When TiPTe in Immm, #71 is calculated with WC (remark: doubtful: it includes the strain energy of another functional's geometry), the formation energy is -0.81 eV per atom.

We ran DFT (PBEsol) on AgCsSeF$_6$ in P312, #149 and found that its formation energy is -1.82 eV per atom.

When BaBiO3 in R3 is calculated with r2SCAN meta-GGA, the formation energy is -1.90 eV per atom.

When CuCo$_3$W$_2$ in R-3m, #166 is calculated with AM05 (remark: doubtful: it includes the strain energy of another functional's geometry), the formation energy is 0.09 eV per atom.

When BaCsAs in P4/nmm, #129 is calculated with DFT (PBEsol), the formation energy is -0.77 eV per atom.

When Ni5Zr (F-43m) is measured, the formation enthalpy is -210 kJ/mol. We ran r2SCAN+rVV10 on Ni$_5$Zr in Cmmm, #65 and found that its formation energy is -0.21 eV per atom.

We ran mBEEF on ordered Ga$_{0.75}$Al$_{0.25}$Sb in Amm2, #38 and found that its formation energy is -0.22 eV per atom.

Measurements on TiCo2Sn (Fm-3m) find a formation enthalpy of -0.398 eV/atom (powder, 298 K, high-temperature direct synthesis calorimetry). When Heusler TiCo2Sn in Fm-3m is calculated with RPA@PBEsol (remark: doubtful: it includes the strain energy of another functional's geometry), the formation energy is -0.39 eV per atom.

We ran r2SCAN+D3(BJ) on Zn$_2$HgCd$_3$Se$_6$ in P3m1, #156 and found that its formation energy is -0.66 eV per atom.

When HfPt2Ag in I4/mmm is calculated with DFT (PBEsol), the formation energy is -0.79 eV per atom.

We ran PET-MAD-S 1.6 (machine-learned potential) on MgKSbCl$_6$ in P312, #149 and found that its formation energy is -1.69 eV per atom.

When SnZr$_2$S$_2$Se$_4$ in P3m1, #156 is calculated with rVV10, the formation energy is -1.07 eV per atom.

We ran r2SCAN meta-GGA on TiWSi$_2$ in Imm2, #44 and found that its formation energy is -0.27 eV per atom.

When ordered Zn$_{0.25}$Cd$_{0.25}$Hg$_{0.5}$Se$_{0.25}$Te$_{0.75}$ in Pmm2, #25 is calculated with rev-vdW-DF2, the formation energy is -0.25 eV per atom.

We ran r2SCAN meta-GGA on ordered Hf$_{0.75}$Ti$_{0.25}$Zn in Im-3m, #229 and found that its formation energy is -0.22 eV per atom.

When AgNaS in P4/nmm, #129 is calculated with mBEEF (remark: doubtful: the cell isn't fully relaxed), the formation energy is -0.69 eV per atom.

We ran PET-OMat-S (machine-learned potential) on HfTiZrNi4Sb4 in I-4 and found that its formation energy is -0.57 eV per atom.

When AgBO$_2$ (silver metaborate) in I-42d, #122 is calculated with RPA@r2SCAN, the formation energy is -1.57 eV per atom.

When V$_4$N$_2$AsSb in P-6m2, #187 is calculated with mBEEF, the formation energy is -0.67 eV per atom.

We ran BEEF-vdW on CsMgAs in P4/nmm and found that its formation energy is -0.66 eV per atom.

When TaSn$_3$C in Pm-3m, #221 is calculated with r2SCAN meta-GGA, the formation energy is 1.31 eV per atom.

When BiSb$_3$Se$_2$Te$_4$ in Pm, #6 is calculated with PBEsol+D3(BJ), the formation energy is -0.21 eV per atom.

When ordered Ba$_{0.5}$Ca$_{0.5}$WO$_4$ in I-4m2, #119 is calculated with r2SCAN meta-GGA, the formation energy is -2.78 eV per atom.

We ran OFR2 on Al$_2$Mg$_6$La in P4/mmm, #123 and found that its formation energy is -0.16 eV per atom.

We ran PET-OMAD-S (machine-learned potential) on ordered Sn$_{0.5}$Ge$_{0.5}$ in Imm2, #44 and found that its formation energy is 0.03 eV per atom.

When NbBiSr$_2$O$_6$ in C2/m, #12 is calculated with r2SCAN+rVV10, the formation energy is -2.74 eV per atom.

When Ga$_7$Hf in Fm-3m, #225 is calculated with rev-vdW-DF2, the formation energy is -0.14 eV per atom.

In experiments on YMg2 (P63/mmc), the formation enthalpy is -0.1244 eV/atom (calorimetry). When YMg$_2$ in I4/mmm, #139 is calculated with DFT (PBEsol), the formation energy is -0.05 eV per atom.

We ran DFT-LDA on ZnNiGe in P4/nmm, #129 (remark: doubtful: it includes the strain energy of another functional's geometry) and found that its formation energy is -0.21 eV per atom.

We ran BEEF-vdW on HfSe$_2$IBr in C2, #5 and found that its formation energy is -1.05 eV per atom.

We ran r2SCAN meta-GGA on TaTi$_5$ in P-1, #2 and found that its formation energy is 0.08 eV per atom.

When AgKSe in P6$_3$/mmc, #194 is calculated with r2SCAN meta-GGA, the formation energy is -0.82 eV per atom.